DFT results

According to Stillinger-Weber (force field), zincblende ZnS (F$\bar{4}$3m) has an average volume per atom of 19.7 Å3/atom. Experimentally, it has a volume of 19.84 Å³/atom (diffraction).